Simulation summary

CsLiMoO4 (space group No. 8) by r²SCAN -> electronic permittivity by r2SCAN 2.59; vs lab value: CsLiMoO4 (F-43m): electronic permittivity 2.47 (from refractive indices by prism coupling, on a single crystal)
RbClO3 (space group No. 160) by r²SCAN -> electronic permittivity by r2SCAN 2.39